DFT results

When rock-salt SnTe (space group Fm-3m) (at 1.5 GPa) is calculated with GGA-PBEsol, the mean atomic volume is 30 Å^3/atom. Measurements on SnTe (Fm-3m) at ambient pressure find a volume of 31.11 Å³/atom (diffraction). When O₅SnW (space group I4mm, #107) is calculated with GGA-PBE, the mean atomic volume is 19 Å^3/atom. When O₆Pb₂TaTl (space group Fm3̄m, #225) is calculated with PW91, the mean atomic volume is 15 Å^3/atom. We ran PBE+D3(BJ) on Se₂Te₂TiW (space group P6̄m2, #187) and found that its mean atomic volume is 22 Å^3/atom. When CaCuO2 (space group P4/mmm) is calculated with GGA-PBE, the mean atomic volume is 12 Å^3/atom. We ran GGA-PBE on AlAsNi₂ (space group Pmc2₁, #26) (-2% (010) biaxial strain) and found that its mean atomic volume is 13 Å^3/atom. When PtCdSi (space group F-43m) is calculated with r²SCAN, the mean atomic volume is 19 Å^3/atom. We ran SevenNet-l3i5 (machine-learned potential) on Ag₂NbTa (space group Imm2, #44) (at a pressure of 3 GPa) and found that its mean atomic volume is 18 Å^3/atom. We ran GGA-PBEsol on BiO₆Sr₂Ta (space group Pmm2, #25) (at a pressure of 8 GPa) and found that its mean atomic volume is 15 Å^3/atom. When Nb3AsP2 (space group Imm2) (+1% uniaxial strain along [100]) is calculated with GGA-PBE, the mean atomic volume is 17 Å^3/atom. We ran optB88-vdW on Ni2P2S3Se3 (space group R3) and found that its mean atomic volume is 20 Å^3/atom. We ran LAK on As₂BIn₃P₂ (space group Pmm2, #25) and found that its mean atomic volume is 24 Å^3/atom. We ran MACE-MPA-0 (machine-learned potential) on FeH₂Ti (space group Cmmm, #65) (P2/m starting geometry) (remark: not the ground state) and found that its mean atomic volume is 7 Å^3/atom. Experiment gives FeH2Ti (P2/m) a volume of 7.78 Å³/atom (diffraction). We ran GGA-PBEsol on BaCoOSe (space group Cmcm, #63) and found that its mean atomic volume is 20 Å^3/atom. When lanthanum niobate (LaNbO₄) (space group Cmmm, #65) is calculated with MACE-MPA-0 (machine-learned potential), the mean atomic volume is 15 Å^3/atom. When LaNbO4 (C2/c) is measured, the volume is 13.95 Å³/atom (diffraction). We ran MACE-MPA-0 (machine-learned potential) on Ag₃AsLi₃P (space group P3m1, #156) and found that its mean atomic volume is 17 Å^3/atom.